optB88-vdW+U run on chromium diarsenide (CrAs2) in No. 194 finished: volume = 18 Å³/atom
HSE06 run on K3NaN4F2 in No. 8 finished: E_f = -1.0 eV atom⁻¹
PBEsol run on SrBiAsO6 in No. 149, +2.4% (0001) biaxial strain (remark: without LO-TO splitting) finished: highest-frequency Γ mode without LO–TO splitting = 625 1/cm
r2SCAN run on Ti5HfN6 in No. 164 finished: E_f = -1.9 eV atom⁻¹
LDA run on TaMoRuPt in No. 47 finished: volume = 15 Å³/atom
r²SCAN+D3(BJ)-ATM run on La4N2O3 in No. 12 finished: computed electronic band gap = 1.9 eV
r²SCAN+rVV10 run on barium digermanide (BaGe2) in No. 164 finished: density of electronic states g(E) within roughly 0.2 eV on either side of the Fermi level = 0.106 states/eV per atom
HSE06 run on Si6CSn2Ge3 in No. 5, -1.6% (001) biaxial strain finished: computed minimum direct band gap = 0.466 eV
r2SCAN run on Rh3Sn in No. 139, -3% (100) biaxial strain (remark: without LO-TO splitting) finished: highest-frequency Γ mode without LO–TO splitting = 240 1/cm
mTASK run on TeP2O6F2 in No. 147 (remark: doubtful) finished: CBM effective mass = 1.73 mₑ
MACE-MPA-0 (machine-learned potential) run on Al4NPAs2 in No. 6 finished: Voigt–Reuss–Hill shear modulus = 31.56 GPa, E_VRH = 84.28 GPa, Poisson's ratio (Hill) = 0.335, empirical-model Hv = 4.766 GPa, polycrystalline longitudinal sound velocity = 6.182 km/s, transverse sound velocity vt of the polycrystalline aggregate = 3.078 km/s
PBEsol run on AgFeO2 in I-42d finished: volume = 13 Å³/atom; vs observed: AgFeO2 (R-3m): volume 12.39 Å³/atom (diffraction)
HSE06 run on ditantalum nitride (Ta2N) in No. 194, same cell size and shape as Mo2N (remark: without LO-TO splitting) finished: highest-frequency Γ mode without LO–TO splitting = 753 1/cm
r²SCAN0 run on RbAgSe in P63/mmc finished: computed electronic band gap = 2.0 eV
RPA@r²SCAN run on magnesium cyanamide (MgCN2) in No. 194 finished: E_f = -0.7 eV atom⁻¹; vs observed: MgCN2 (R-3m): formation enthalpy -61 kcal/mol (298 K)
r2SCAN run on MgGeN2 in P3m1, -2% uniaxial strain along [0001] finished: a-axis length = 3.222 Å, unit-cell edge length c = 5.245 Å, density ρ = 4.401 g/cm^3, average distance from each atom to its closest neighbor = 1.868 Å, shortest N nearest-neighbour distance = 1.752 Å, d_max from N to its first coordination shell = 2.109 Å; vs observed: unstrained MgGeN2 (Pna21): density 4.41 g/cm³ (X-ray density, X-ray powder diffraction)